First-principles data

| Compound | Space group | Method | Remark | Result | experimental value |
|---|---|---|---|---|---|
| tetragonal C$_{4}$N$_{4}$Na$_{2}$Pd | I4$_{1}$/a | DFT-HSE06 | - | electronic permittivity 2.40; lowest optical vibration at Γ -12 cm⁻¹; highest vibration at Γ, with the longitudinal shift 2268 cm⁻¹ | - |
| 2H-MoTe$_{2}$ | P6$_{3}$/mmc | an independent-particle absorption spectrum (r²SCAN, shifted to HSE06's gap) | - | electronic permittivity by independent particles 15.66; spread of the onset of absorption between polarisations 0.11 eV; absorption coefficient at 1310 nm 0.00 per μm; birefringence at 1310 nm 0.779; refractive index at 1310 nm 4.16; computed height of the onset of absorption above the band gap 0.42 eV | electronic permittivity 8.4 (2H, along c, from reflectance at 1.6 um, at liquid-nitrogen temperature), size of the birefringence 1.54 (roughly, negative, for light of 1,550 nm, by spectroscopic ellipsometry, on exfoliated multilayer flakes), refractive index 4.84 (2H, at 1550 nm, in the basal plane, spectroscopic ellipsometry) |
| KCu4Se3 | P4/mmm | DFT-r2SCAN | - | phonon-limited resistivity at 300 K along the best direction in r2SCAN 62.64 μΩ cm | - |
| hexagonal zirconium technetium antimonide Zr$_{6}$TcSb$_{2}$ | P$\bar{6}$2m | DFT-PBEsol | - | density 7.77 g/cm³; states at Fermi level 1.12 per eV per atom | - |
| BaPtV2O8 | C2/m | DFT-r2SCAN | or more | hole mass in the heaviest direction 50 mₑ | - |
| hexagonal Y-Hg compound YHg$_{3}$ | P6$_{3}$/mmc | r²SCAN+rVV10 | - | spin polarisation of the current, negative for the minority spin 0.0 %; root-mean-square Fermi velocity 7.27 10⁵ m/s; lowest plasma frequency of any direction 4.92 eV; resistivity times mean free path 14.2 10⁻¹⁶ Ω m²; resistivity times mean free path, along the best axis 13.7 10⁻¹⁶ Ω m²; resistivity times mean free path, along the worst axis 15.2 10⁻¹⁶ Ω m² | - |
| cubic radium tantalum oxide RaTaO$_{3}$ | Pm$\bar{3}$m | DFT-r2SCAN | - | least plasma energy over polarisations 4.76 eV; share of sunlight that a flat surface absorbs 35 %; transmittance of daylight through a film 200 nm thick 34 % | - |
| monoclinic AlS$_{3}$Si | C2/m | r²SCAN+rVV10, averaged at 300 K | - | mean hole mass 1.09 mₑ | - |
| SrCa2Rh | Cmcm | DFT-r2SCAN | - | volume 32.1 Å³/atom | - |
| cubic barium aluminum tantalum oxide Ba$_{2}$AlTaO$_{6}$ | Fm$\bar{3}$m | GW (G0W0@r²SCAN) | - | computed band gap 5.71 eV | - |
| orthorhombic LiO$_{3}$Sb | Pnna | evGW0 | - | computed band gap 5.42 eV | - |
| hexagonal barium aluminum silicide Ba$_{3}$Al$_{4}$Si | P6$_{3}$mc | DFT-r2SCAN | - | computed band gap 0.00 eV | - |